r2SCAN with HSE06 band edges gives Sn on As's site in CaGa2As2 (P63/mmc) (in the growth that favours it most) a defect formation energy E^f for a mid-gap Fermi level of 0.33 eV.
r2SCAN with HSE06 band edges gives a sulfur substitutional on oxygen (S_O) in β-B2O3 (site 4a at 0 0.25 0.93, in the growth that favours it most) a charge-state -4 formation energy (E_F at the VB maximum) of 33.85 eV.
HSE06 predicts that a magnesium–magnesium defect pair (Mg_Al–Mg_Al) in wurtzite AlN (P63mc) has an E_b (E_F at the VBM, positive = bound) of 0.17 eV, an E_b (E_F at midgap, positive = bound) of -0.62 eV, an E_b (E_F at the CBM, positive = bound) of -0.62 eV and an E_b (neutral pair from neutral constituents, positive = bound) of 0.13 eV.
HSE06 predicts that the random-alloy phase of Fe2Mn0.25V0.75Al (Fm-3m) (remark: HSE06's gap comes out narrower than the semilocal one, so one of them is wrong) has a calculated bandgap of 0.11 eV.
r2SCAN with HSE06 band edges predicts that a lithium substitutional on zinc (Li_Zn) in ordered Cd0.25Zn0.75S (P-43m) (remark: further charges may be stable) has an unpaired-spin count for q = 0 of 1 and an unpaired-spin count for q = -1 of 0.00.
r2SCAN gives ThGeO4(101) (I41/a) (O termination above Ge) an energy of occupied surface states above the valence band maximum of 0.54 eV and a mean tensile surface stress (τ_11 + τ_22)/2 of -1.3 N/m.
r2SCAN+rVV10 gives PtSnSe4 (P2/m) a calculated monolayer band gap of 1.03 eV, a calculated E_g,dir (monolayer) of 1.50 eV and a calculated monolayer band gap with spin-orbit coupling of 1.05 eV.
r2SCAN predicts that LuCuIn(10-10) (P-62m) (In termination above Cu and, on the other side, LuCuIn termination above In) has a mean specific surface energy of 1.46 J/m^2 and a mean tensile surface stress averaged over in-plane directions of 1.0 N/m.
HSE06 gives a hafnium–silicon defect pair (Hf_Ga–Si_Ga) in β-Ga2O3 (C2/m) an E_b ((Hf_Ga-Si_Ga)⁺² from Hf_Ga⁺¹ + Si_Ga⁺¹, positive = bound) of -0.23 eV.
r2SCAN with HSE06 band edges predicts that a fluorine substitutional on sulfur (F_S) in K3Ge(OH)S3·H2O (P-1) (site 2i at 0.16 0.89 0.74) has a ZPL energy for hole capture by the -1 charge state of 2.32 eV, a d_FC (hole capture, initial charge state -1) of 1.15 eV, a mean energy of the phonons coupled to hole capture by a centre of charge -1 of 57 meV, a lower bound on the Huang–Rhys factor S for hole capture in charge state -1 of 20.3, a ΔE_b (classical, nonradiative hole capture, q = -1) of 0.30 eV and an emission peak energy for radiative hole capture in charge state -1 of 1.17 eV.
r2SCAN predicts that BaGd2PdO5(101) (P4/mbm) (Gd termination above 2 O, from the bulk band edges) has a VBM depth below vacuum of 4.15 eV.
r2SCAN predicts that lacunar spinel GaV4S8 (F-43m) has an E_f of -1.14 eV/atom.
r2SCAN with HSE06 band edges gives Li vacancy in Li2CdSiS4 (Pmn21) (remark: further charges may be stable) a trap level E_t − E_v (0/-1) of 1.08 eV and a trap depth E_c − E_t (0/-1) of 2.78 eV.
r2SCAN gives the (110) surface of BaIn (Cmcm) (ending in Ba over In, Ba and In) a surface energy of 0.56 J/m^2.
r2SCAN gives interstitial vanadium diffusion in tetragonal SnO (+2 charge state, unpaired electrons: 3) a migration energy for two-dimensional diffusion in the (0 0 1) plane of 1.46 eV and an E_m (3D, upper bound) of 1.74 eV.
r2SCAN with HSE06 band edges predicts that Sn on Y's site in cubic Y2O3 (Ia-3) (site 8a at 0 0 0, in the growth that favours it most) has a defect formation energy E^f for a mid-gap Fermi level of 0.26 eV.
HSE06 predicts that Te on As's site in zinc-blende GaAs (F-43m) (remark: further charges may be stable) has a trap depth E_c − E_t (+1/0) of 0.00 eV. In experiments on GaAs (F-43m), the defect level below the conduction band is 5.8 meV (for Te, donor, As site).
r2SCAN predicts that CaAl4O7 (C2/c) has an E_f of -3.32 eV/atom. As measured, it has a formation enthalpy of -4026 kJ/mol (298 K, Barin's thermochemical tables).
r2SCAN+rVV10 predicts that BaAu2Sb2(001) (P21/m) (half a layer of Sb termination above Au) has a WF of 4.22 eV.
r2SCAN with HSE06 band edges gives Ba vacancy in BaZn2(AsO4)2 (P21/c) a trap level E_t − E_v (-1/-2) of 2.12 eV and a trap depth E_c − E_t (-1/-2) of 3.07 eV.
r2SCAN gives NdAuSn(10-10) (P63mc) (half a layer of Nd termination above AuSn) a WF of 2.32 eV.
r2SCAN with HSE06 band edges predicts that a barium monovacancy (V_Ba) in barium tetragermanate-type BaSi4O9 (P321) (remark: further charges may be stable) has a zero-phonon line for electron capture in charge state -1 of 4.43 eV, a relaxation energy E_rel (electron capture, initial charge -1) of 1.58 eV, a ⟨ħω⟩ (e⁻ capture, initial q = -1) of 84 meV, a lower bound on the Huang–Rhys factor S for electron capture in charge state -1 of 18.9, a classical barrier for nonradiative electron capture in the -1 charge state of 1.28 eV and a vertical emission energy for radiative electron capture by the -1 state of 2.85 eV.
r2SCAN predicts that D03 Fe3Al(110) (Fe3Al termination above Fe3Al) has a surface energy of 2.10 J/m^2.
r2SCAN predicts that MoSn2(0001) (P6222) (half a layer of Sn termination above Sn) has a surface energy of 1.17 J/m^2.
r2SCAN gives a magnesium–magnesium defect pair (Mg_Si–Mg_Si) in beta-Si3N4 an E_b ((Mg_Si-Mg_Si)⁻² from Mg_Si⁻¹ + Mg_Si⁻¹, positive = bound) of -0.17 eV and an E_b ((Mg_Si-Mg_Si)⁻³ from Mg_Si⁻² + Mg_Si⁻¹, positive = bound) of -0.74 eV.
HSE06 gives the (31-42) surface of Ba3Y(BO3)3 (R-3) (ending in Ba (out of Ba3B3O4) over O, half a plane of O, half a plane of O, Ba2B3O4 (out of Ba3B3O4) and O, from the bulk band edges) a VBM depth below vacuum of 5.74 eV.
r2SCAN+rVV10 predicts that the (401) surface of Ta2PtSe7 (C2/m) (ending in half a plane of Se over half a plane of Se, Se, half a plane of Se, half a plane of Se and Ta4Pt2) has a mean tensile surface stress (τ_11 + τ_22)/2 of 0.1 N/m.
HSE06 gives a magnesium substitutional on indium (Mg_In) in AgZn2InTe4 (I-42m) a trap level E_t − E_v (0/-1) of 0.05 eV and a trap depth E_c − E_t (0/-1) of 1.48 eV.
r2SCAN with HSE06 band edges gives a nitrogen substitutional on oxygen (N_O) in cotunnite HfO2 (Pnma) (site 4c at 0.48 0.25 0.84) (remark: further charges may be stable) a zero-phonon line for electron capture in charge state 0 of 3.14 eV, a relaxation energy E_rel (electron capture, initial charge 0) of 1.26 eV, a ⟨ħω⟩ (e⁻ capture, initial q = 0) of 52 meV, a lower bound on the Huang–Rhys factor S for electron capture in charge state 0 of 24.5, a classical barrier for nonradiative electron capture in the 0 charge state of 0.70 eV and a vertical emission energy for radiative electron capture by the 0 state of 1.88 eV.
r2SCAN+rVV10 predicts that P(0001) (P-3m1) (P termination above P) has a cleavage energy of 17.5 meV/Å² and a mean tensile surface stress (τ_11 + τ_22)/2 of 0.1 N/m.
r2SCAN+rVV10 predicts that ZrSnS4 (C2/m) has an energy cost of exfoliation per unit area (ΔE_exf) of 16.5 meV/Å², an exfoliation energy of 65 meV per atom and an ionisation energy of the monolayer of 6.93 eV.
r2SCAN predicts that Hf2CuGe4(010) (Cmcm) (Ge termination above Hf) has a WF of 4.29 eV.